Computed values

Measurements on UCdO4 (Cmmm) find a volume of 14.09 Å³/atom (diffraction). With PET-MAD-S 1.6 (machine-learned potential), we obtain for UCdO4 (space group Cmmm) a cell volume per atom of 14.2 Å3/atom.